Benchmark for H2P2ZrO6 (P-3)

Lattice constant a. Calculations give 5.428 Å with r2SCAN+D3(BJ). Experiment gives 5.418 Å (X-ray powder diffraction).